First-principles data

r²SCAN gives the 193Ir Mössbauer spectrum of Mg2IrGe2 [P4/mbm] an Ir IS vs. Ir metal of -0.29 mm/s.

r²SCAN gives Ti2Pd3In [P-3m1] a computed band gap of 0.00 eV.

r²SCAN predicts that Cs2Tl2ZnF6 [C2/m] has a computed smallest direct gap of 4.06 eV and a computed SOC-corrected band gap of 3.81 eV.

r2SCAN+rVV10 gives AuSb4 [P21/c] a reflectance dip wavelength of 460 nm and a reflectance at the dip of 54 %.

r²SCAN gives Ni2Rh9Pt [P4/mmm] a DOS at EF with SOC of 1.11 per eV per atom and a cohesive energy including spin-orbit coupling of 5.12 eV/atom.

GW (G₀W₀@r2SCAN) gives BaHfN2 [P4/nmm] a computed band gap of 2.52 eV. When BaHfN2 (P4/nmm) is measured, the band gap is 2.17 eV (polycrystal, optical absorption edge).

r2SCAN+rVV10 predicts that Na2SrThTe4 [P2/m] has an E_form of -1.50 eV/atom.

r²SCAN gives YMgAuGa [F-43m] an E_form of -0.67 eV/atom.